Simulation summary

crystal	space group	system	functional	remark	result	expt.
1T-niobium(IV) telluride	-	-2.4% [11-20] uniaxial strain	optB88-vdW	-	V/N 28.3 Å³/atom	unstrained NbTe2 (C2/m): volume = 26.20 Å³/atom (diffraction)
UAsSe	P4/nmm	-	DFT (PBEsol)	-	transverse elastic wave velocity in the polycrystal 2.225 km s⁻¹; Debye temperature (elastic) 268.1 K	-
La3BiSe2	P-3m1	-	HSE06 hybrid DFT	doubtful: it includes the strain energy of another functional's geometry	ΔE_f -1.89 eV per atom	-
KAuCdS2	P2/c	-	DFT (PBEsol)	-	CBM effective mass 0.41 m_0	-
FeGaAl	I4mm	at a pressure of 4 GPa	HSE06 hybrid DFT	-	volume change -2.291 %	-
Cu2ZnSiSe4	Pmn21	-1% biaxial strain in the (010) plane	HSE06 hybrid DFT	-	unit cell dimension a 7.692 Å; lattice constant b 6.893 Å; lattice parameter c 6.415 Å; volumetric mass density 5.238 g/cc; mean nearest-neighbour (NN) spacing 2.335 Å; shortest Zn–neighbor distance in the first coordination shell 2.440 Å	Cu2ZnSiSe4 (Pmn21): a = 7.83, b = 6.737, c = 6.449 Å (295 K, X-ray powder diffraction, on the paper's own axes); unstrained Cu2ZnSiSe4 (orthorhombic wurtz-stannite, Pmn21): density = 5.25 g/cm³ (calculated from X-ray cell)
Mn5CoNi	R3m	-	DFT (PBEsol)	-	ΔE_f 0.02 eV per atom	-
ZnHgSSe	P3m1	-	r2SCAN meta-GGA	-	V/N 24.3 Å³/atom	-
NaGeBiTe3	P3m1	-	rMGGAC	-	hole conductivity effective mass (directional harmonic mean) 0.566 m_0	-
SrPtGa2Si	I4mm	at a pressure of 2.5 GPa	DFT-LDA	-	computed bandgap 0.00 eV	-
Mg2Sc6O	Fm-3m	biaxial ε_∥ = -3.6%, (001) plane	r2SCAN+D3(BJ)-ATM	-	V/N 19.8 Å³/atom	-
MgBeSnPbAs4	C2	I-4 order	MACE-MPA-0 (machine-learned potential)	-	V/N 26.1 Å³/atom	-
xenon (Xe)	P63/mmc	at a pressure of 3 GPa	r2SCAN+D3(BJ)	-	computed direct gap E_g,dir 7.237 eV	Xe (solid, Fm-3m) at ambient pressure: band gap = 9.32 eV (4.2 K, exciton absorption series limit)
Ru4NiCu5	P3m1	-	HSE06 hybrid DFT	doubtful: it includes the strain energy of another functional's geometry	ΔE_f 0.24 eV per atom	-
ScHfIn	P4/nmm	-	PET-MAD-S 1.6 (machine-learned potential)	without LO-TO splitting	highest-frequency Γ mode without LO–TO splitting 181 1/cm	-
NbCo4Pt	F-43m	+3% biaxial strain in the (001) plane	r2SCAN meta-GGA	doubtful	element-resolved orbital moment for the most magnetic element 0.046 μ_B; strain energy 20.44 meV/atom; ⟨σ_∥⟩ (tension positive) 8.626 GPa	-
SrCd6As2	P4/mmm	at a pressure of 3 GPa	DFT (PBEsol)	doubtful	density of states within about 0.2 eV of the Fermi energy 0.371 states/eV per atom	-
VPtSe3Te	Cm	biaxial ε_∥ = +3%, (100) plane	r2SCAN+D3(BJ)	-	magnetization M 0.17 Bohr magnetons per atom	-
Ru12AlSi3	P4/mmm	-	DFT (PBEsol)	-	lowest optical-branch frequency at the BZ center (negative for an imaginary mode) -77.70 1/cm	-
La3Y2LuO9	P3m1	biaxial ε_∥ = -1.5%, (10-10) plane	SG4	-	CBM effective mass 1.94 m_0	-
MgLi2SiS4	I-42m	-	DFT (PBEsol)	-	static ε_r 6.8	-
sulfurous anhydride (SO2)	Aea2	+2% [010] uniaxial strain	r2SCAN+D3(BJ)	-	CBM effective mass 2.47 m_0	-
Hg2Ge2SeS	Fmm2	-	PET-OMat-S (machine-learned potential)	doubtful: it relaxed to a cell whose proportions differ from the given one's by over 8%	Γ-point frequency of the computational cell's topmost phonon branch 297.9 1/cm; total-energy difference E − E(ordered Pmm2) -4.791 meV/atom	-
CsRb3P2F10	Pmm2	-	DFT (PBEsol)	without LO-TO splitting	highest-frequency Γ mode without LO–TO splitting 713 1/cm	-